Computed values

When Ga₃NiZr₂ (P6₃/mmc, No. 194) is calculated with DFT-r2SCAN, the cell volume per atom is 16.1 Å³ per atom.

We ran DFT-r2SCAN on Sn₂Co₃Ti₂ (R-3m, No. 166) and found that its cell volume per atom is 15.1 Å³ per atom.

We ran r2SCAN+rVV10 on LaTh2H6 (I4/mmm) and found that its cell volume per atom is 14.0 Å³ per atom.

When Rh₆SrSb₄ (P-6m2, No. 187) is calculated with DFT-r2SCAN, the cell volume per atom is 18.4 Å³ per atom.

When Nb4SiSb2 (I4/mcm) is calculated with DFT-PBE, the cell volume per atom is 19.3 Å³ per atom.

When AgBiOTe (P4/nmm) is calculated with r2SCAN+rVV10, the cell volume per atom is 20.9 Å³ per atom.

We ran r2SCAN+rVV10 on Tl2Ba2Se3 (R-3m) and found that its cell volume per atom is 34.1 Å³ per atom.

When MoMgO₄ (Imm2, No. 44) is calculated with DFT-PBE, the cell volume per atom is 30.3 Å³ per atom. In the lab, MoMgO4 (C2/m) shows a volume of 13.23 Å³/atom (293 K, diffraction).

We ran DFT-PBE on FeMgGe (P4/nmm, No. 129) and found that its cell volume per atom is 16.0 Å³ per atom.

We ran DFT-r2SCAN on Ca6GaSiN2 (Fm-3m) and found that its cell volume per atom is 22.4 Å³ per atom.

When NbI₄ (Cmc2₁, No. 36) is calculated with r2SCAN+D4, the cell volume per atom is 37.6 Å³ per atom.

When CaF₂ (Fm-3m, No. 225) is calculated with DFT-PBE, the cell volume per atom is 13.9 Å³ per atom. As measured, CaF2 (Fm-3m) has a volume of 13.59 Å³/atom (diffraction).